At the GGA-PBE level, ZrCr$_{3}$N$_{4}$ (space group Cmmm, no. 65) (at 6 GPa) shows an atomic volume of 10 Å^3/atom.

In the lab, unstrained FeBO3 (R-3c) shows a volume of 8.95 Å³/atom (diffraction). At the r²SCAN level, calcite-type ferric borate (space group R$\bar{3}$c, no. 167) (+1.6% uniaxial strain along [0001]) (remark: not the ground state) shows an atomic volume of 9 Å^3/atom.